First-principles data

GeBi<sub>2</sub>Sb<sub>2</sub>Se<sub>7</sub> (P3m1, #156) | r2SCAN+rVV10 | heat of formation: -0.3 eV atom⁻¹
TaIr<sub>3</sub>O<sub>8</sub> (R-3, #148) | vdW-DF-C09 | heat of formation: -1.5 eV atom⁻¹
KAgO<sub>2</sub> (Pmmm, #47) | HSE | heat of formation: -0.6 eV atom⁻¹
auricupride (Cu<sub>3</sub>Au) | DFT-LDA | heat of formation: 0.0 eV atom⁻¹ [observed: formation enthalpy -29 kJ/mol (320 K)]